formula & symmetry & system & method & remark & result & experimental value \\
\hline
InGa4P2N2Sb & Cm & at 7.5 GPa & r²SCAN & - & volume 17 Å³/atom & - \\
La3Cu2Ge4 & C2/m & - & vdW-DF2 & - & density of states within about 0.2 eV of the Fermi level 0.467 states/eV per atom & - \\
Cu2NiMoO6 & R3 & on the lattice of Mn2NiMoO6 & GGA-PBEsol & - & magnetic moment 0.4 μB/atom & - \\
L10 VRh & - & uniaxial [100] strain of +2% & DFT-LDA & - & volume 13 Å³/atom & unstrained VRh (P4/mmm): volume 13.58 Å³/atom (diffraction) \\
P2S3 & Pnma & - & rev-vdW-DF2 & - & hole mass (harmonic mean over directions) 0.638 m_e; median energy of the optical transitions 3.278 eV & - \\
InGaS2 & P3m1 & - & rev-vdW-DF2 & - & lowest optical phonon at the zone centre (negative if imaginary) 22.39 cm⁻¹ & - \\
RbKZnS & F-43m & - & MS-B86bl & - & volume 33 Å³/atom & - \\
Cd2HgMgTe4 & Cm & - & GLLB-SC & - & hole mass (harmonic mean over directions) 0.205 m_e & - \\
CdSc2Zr & P4/mmm & (001) in-plane biaxial strain of +0.75% & GGA-PBEsol & - & volume 22 Å³/atom & - \\
bcc Fe & - & (110) in-plane biaxial strain of +1% & EAM (force field) & - & energy relative to the unstrained cell 2.476 meV/atom; mean in-plane stress, positive in tension 3.394 GPa & - \\
CuSb & P2_1/m & 4 GPa & r²SCAN & - & longest distance from Sb to its first shell of neighbours 2.879 Å; change in volume -3.940 % & - \\
HfPd2CoSi4 & Pm & - & PET-OMat-S (machine-learned potential) & doubtful: it relaxed to a cell whose proportions differ from the given one's by over 8% & bulk modulus 137 GPa & - \\